As measured, Pt (Fm-3m) has a volume of 15.08 Å³/atom (diffraction). At the GFN1-xTB (tight binding) level, Pt shows a V/N of 17.3 Å^3/atom. In experiments on Li3NbO4 (I-43m), the volume is 9.30 Å³/atom (295 K, diffraction). According to r²SCAN, Li3NbO4 (space group I-43m) has a V/N of 9.2 Å^3/atom. At the GGA-PBEsol level, PtCoNi14 (space group Amm2, No. 38) shows a V/N of 10.7 Å^3/atom. According to MACE-MPA-0 (machine-learned potential), Pt3FePdNi3 (space group P4mm) has a V/N of 13.6 Å^3/atom. According to GGA-PBEsol, ordered Sn0.3Ge0.7 (space group I-4m2, No. 119) has a V/N of 26.2 Å^3/atom. At the LAK level, B2Al2NP3 (space group P3m1, No. 156) shows a V/N of 13.7 Å^3/atom. According to rev-vdW-DF2, SNF (space group P-421c, No. 114) (remark: doubtful: two programs disagree under rev-vdW-DF2) has a V/N of 14.5 Å^3/atom. According to GGA-PBEsol, Pb3MgSe4 (space group R-3m, No. 166) (uniaxial strain ∥ [1-100]: -1.5%) has a V/N of 26.3 Å^3/atom. At the CHGNet 0.3.0 (machine-learned potential) level, RuNi4Al5 (space group P3m1, No. 156) (external pressure of 2 GPa) shows a V/N of 13.0 Å^3/atom. According to GGA-PBEsol, Ni7Ge2Si2 (space group P3m1, No. 156) has a V/N of 11.6 Å^3/atom. At the MS1 level, Cr3Si-type Nb3Al (external pressure of 4.5 GPa) shows a V/N of 16.8 Å^3/atom. At the r²SCAN level, chalcopyrite CdSiAs2 (space group I-42d, No. 122) (external pressure of 1 GPa) shows a V/N of 23.6 Å^3/atom. In the lab, ScNi (Pm-3m) shows a volume of 15.94 Å³/atom (diffraction). According to r²SCAN, ScNi (space group Pm-3m) has a V/N of 15.6 Å^3/atom. At the GGA-PBEsol level, VRuCu2 (space group P4/mmm, No. 123) shows a V/N of 12.2 Å^3/atom. According to WC, Rb4NaAgLi2Te4 (space group I-42m, No. 121) has a V/N of 32.7 Å^3/atom. According to vdW-DF-cx, Sn5Te6 (space group R-3m, No. 166) has a V/N of 31.9 Å^3/atom. According to GFN1-xTB (tight binding), RuCo3Si8 (space group Cmmm, No. 65) (external pressure of 4 GPa) has a V/N of 14.0 Å^3/atom. According to MACE-MPA-0 (machine-learned potential), FeRu3 (space group Pmm2, No. 25) has a V/N of 13.3 Å^3/atom. At the TM level, Hf4ZrN4 (space group I4/m) shows a V/N of 12.8 Å^3/atom. According to HSE, TaVGe (space group Imma) (-1.6% uniaxial strain along [100]) has a V/N of 14.8 Å^3/atom. According to WC, ordered GaP0.25As0.75 (space group Amm2, No. 38) has a V/N of 22.4 Å^3/atom. According to PET-OMat-S+D3(BJ) (machine-learned potential), ordered Hf0.25Ti0.75O2 (space group Cm, No. 8) (-1% isotropic strain within the (100) plane) has a V/N of 12.1 Å^3/atom. According to TM, SnSTe (space group F-43m, No. 216) has a V/N of 27.9 Å^3/atom. According to PET-MAD-S 1.6 (machine-learned potential), Ag2PbSiO4 (space group I-4) (at 8 GPa) has a V/N of 13.4 Å^3/atom. At the r²SCAN level, Na5InF8 (space group C2/m) shows a V/N of 14.6 Å^3/atom. According to MACE-MPA-0 (machine-learned potential), Al4InGaP4As2 (space group Cm, No. 8) (uniaxial strain ∥ [001]: +4.5%) has a V/N of 22.9 Å^3/atom. At the GGA-PBEsol level, TaRh2 (space group Cmmm, No. 65) shows a V/N of 14.7 Å^3/atom. At the SevenNet-l3i5 (machine-learned potential) level, Zn2Al (space group Immm, No. 71) (remark: doubtful: it relaxed to a cell whose proportions differ from the given one's by over 8%) shows a V/N of 16.0 Å^3/atom. According to GGA-PBEsol, Ca2GaTe4 (space group P21/m) has a V/N of 29.3 Å^3/atom. According to rev-vdW-DF2, AgAuBr4 (space group C2/m, No. 12) has a V/N of 30.2 Å^3/atom. At the r²SCAN-L level, Sn2BiSbSe5 (space group Cmc21, No. 36) shows a V/N of 30.5 Å^3/atom. According to MACE-MPA-0 (machine-learned potential), Mg3Y3PtCuAl (space group P-6, No. 174) has a V/N of 22.4 Å^3/atom.